* rhombohedral InNbO2 (R-3m): DFT (PBEsol) formation energy from the elements -1.73 eV atom⁻¹
* zinc-blende ZnTe, +2.25% isotropic strain within the (001) plane: PBE+D3 V/N 29.8 Å³ per atom; vs measured: unstrained ZnTe (F-43m): volume 28.08 Å³/atom (diffraction)
* orthorhombic TaW (Cmmm), -2.4% isotropic strain within the (100) plane: DFT (PBE) lowest Γ-point phonon frequency excluding acoustic modes (imaginary reported as negative) 144.8 cm^-1
* Ta2NbWSe8 (P2/m): PET-MAD-S 1.6 (machine-learned potential) compression modulus 54 GPa
* tetragonal ordered Hf0.75Zr0.25S2 (I-42m): DFT (PBEsol) directionally averaged hole effective mass (harmonic mean) 0.389 m_e
* SnCdO2, 2D sheet: r2SCAN meta-GGA (remark: doubtful) ionization energy 5.62 eV
* cubic CaLaAl2O6 (Fm-3m): MACE-MPA-0 (machine-learned potential) compression modulus 179 GPa
* tetragonal Sc2O2Te (I4/mmm): MACE-MPA-0 (machine-learned potential) V/N 16.3 Å³ per atom
* ScIn2GaN4 (Cm): PET-MAD-S 1.6+D3(BJ) (machine-learned potential) formation energy from the elements -0.70 eV atom⁻¹
* β-tin monosulfide (Cmcm), +1.2% [001] uniaxial strain: mBJ average electron effective mass 0.23 m_e; vs measured: unstrained SnS (Pnma): electron mass 0.45 m_e (density-of-states, approximate)
* orthorhombic silica (Ima2), +1% isotropic strain within the (001) plane: Tersoff (force field) V/N 19.0 Å³ per atom; vs measured: unstrained SiO2 (P3221): volume 12.56 Å³/atom (diffraction)
* wurtzite magnesium oxide (P63mc): DFT (PBE) computed band-gap energy 3.52 eV; vs measured: MgO (Fm-3m): band gap 7.8 eV
* WTe2, sheet: r²SCAN+SOC electron affinity 3.77 eV
* tetragonal ordered Ba0.5Sr0.5HfO3 (P4/mmm), +0.5% isotropic strain within the (110) plane: PET-OMAD-S (machine-learned potential) E_strain 0.706 meV/atom, mean in-plane stress σ_∥ (positive = tensile) 1.594 GPa
* BO2N, 2D sheet, uniaxial strain of +1% in the sheet plane, transverse to the shortest primitive vector, no Poisson relaxation: DFT (PBEsol) E_strain 0.454 meV/atom, uniaxial stress (tension positive) 1.323 N/m
* monoclinic Bi4NO4I (C2/m): HSE06@PBE computed smallest direct gap 1.050 eV
* copper tungsten sulfide, 2D sheet: r2SCAN meta-GGA lowest Γ-point phonon frequency excluding acoustic modes (imaginary reported as negative) 94.20 cm^-1
* trigonal Ni2Au2In3Sn3 (P3m1): DFT (PBEsol) a 4.266 Å, c-axis lattice parameter 13.00 Å, density 9.820 g cm⁻³, average nearest-neighbor distance 2.630 Å, smallest first-neighbour distance of gold 2.598 Å, maximum first-shell bond length around gold 3.027 Å
* trigonal Ti3CN2 (P-3m1): GFN1-xTB (tight binding) lowest Γ-point phonon frequency excluding acoustic modes (imaginary reported as negative) 120.4 cm^-1
* Ag2Ga2SSe3 (P3m1), on the lattice of In2Ga2SSe3: r²SCAN+rVV10 density of states within about 0.2 eV of the Fermi energy 0.391 states/eV per atom
* Pt4Pd3NiSi8 (Pm), +3% biaxial strain in the (001) plane: DFT (PBEsol) V/N 14.9 Å³ per atom
* TaSiC2 (P3m1): AM05 density of states within about 0.2 eV of the Fermi energy 0.486 states/eV per atom, avg. Fermi velocity v_F 3.314 10⁵ m/s
* tetragonal HgNiAs (P4/nmm), pressurized to 1.5 GPa: DFT (PBEsol) V/N 16.4 Å³ per atom
* Ni3O4 (Fd-3m), +1% biaxial strain in the (001) plane: DFT (PBEsol) V/N 9.2 Å³ per atom